Simulation summary

PBE0 run on WMoS2Se2 [P-6m2, #187], under uniaxial strain of -0.75% in the [1-100] direction finished: theoretical band gap = 2.05 eV; vs expt.: WMoS2Se2 (alloy, P63/mmc): optical gap 1.74 eV (nanostructure, UV-Vis absorbance)
DFT-PBEsol run on Ca2TiCrO6 [P4/mmm, #123], P = 12 GPa finished: net magnetic moment = 0.20 μB/atom
DFT (LDA) run on SnGeO2 [P4/nmm, #129] finished: theoretical band gap = 0.51 eV
PET-OMat-S+D3(BJ) (machine-learned potential) run on InS [P63/mmc], at 2 GPa finished: elastic constant C44 = 14.38 GPa